Computed values

formula & space group & system & measured & theory & remark & phonon-limited resistivity at 300 K [μΩ cm] \\
\hline
ordered Zr$_{0.5}$Ti$_{0.5}$N & R-3m, No. 166 & - & - & r²SCAN & - & 19.7 \\
Lu2SbTe & R3m & on the lattice of Y2SbTe & - & PBEsol & - & 63.7 \\
SrRuCoAs$_{2}$ & I-4m2, No. 119 & - & - & r²SCAN & - & 40.1 \\
Ca$_{2}$AlSi & Amm2, No. 38 & - & - & PBEsol & - & 37.1 \\
Ti$_{6}$AgGe & P-6m2, No. 187 & - & - & r²SCAN & doubtful & 102.5 \\
TaRhRu2 & I-4m2 & - & - & PBEsol & - & 18.3 \\
TaCu$_{2}$ & P6/mmm, No. 191 & - & - & PBEsol & - & 11.3 \\
LaNiGe$_{2}$Si & I4mm, No. 107 & - & - & r²SCAN & - & 13.6 \\
YRu$_{2}$AsSi & I4mm, No. 107 & - & - & r²SCAN & - & 14.2 \\
delafossite PdCoO$_{2}$ & - & +1% [0001] uniaxial strain & unstrained PdCoO2 (delafossite, R-3m): resistivity 2.6 μΩ cm (in the basal plane, 300 K, transport) & r²SCAN & - & 4.9 \\
ordered Ba$_{0.5}$Sr$_{0.5}$ & P-6m2, No. 187 & - & - & PBEsol & doubtful & 86.3 \\
Zr$_{2}$Mo$_{2}$C$_{3}$ & R-3m, No. 166 & - & - & PBEsol & - & 43.8 \\
Y4Sn2N & I4/mmm & on the lattice of Y4Ge2N & - & r²SCAN & - & 82.3 \\
LaScAl$_{2}$ & Fm-3m, No. 225 & - & - & r²SCAN & - & 30.7 \\
SrLaZn$_{2}$Sb$_{2}$ & P-3m1, No. 164 & lattice fixed to that of SrLaCu$_{2}$Sb$_{2}$ & - & PBEsol & - & 60.1 \\
SrAgPtSi$_{2}$ & I-4m2, No. 119 & - & - & PBEsol & - & 21.6 \\
Ag$_{2}$Cu$_{3}$ & R-3m, No. 166 & - & - & r²SCAN & - & 4.3 \\
Pt2AgCu & P4mm & - & - & r²SCAN & - & 7.3 \\
TiPd3 & I4/mmm & - & - & r²SCAN & - & 14.1 \\
TaMoIr$_{2}$ & Pmmm, No. 47 & - & - & r²SCAN & - & 12.0 \\
MoCu$_{2}$ & C2/c, No. 15 & - & - & PBEsol & - & 45.3 \\
LaIrPt & Imma & on the lattice of LaIrNi & - & r²SCAN & - & 33.1 \\
HfNbSnC & P-3m1, No. 164 & - & - & r²SCAN & - & 19.9 \\
PtPdAgSi & P4mm, No. 99 & - & - & r²SCAN & - & 8.3 \\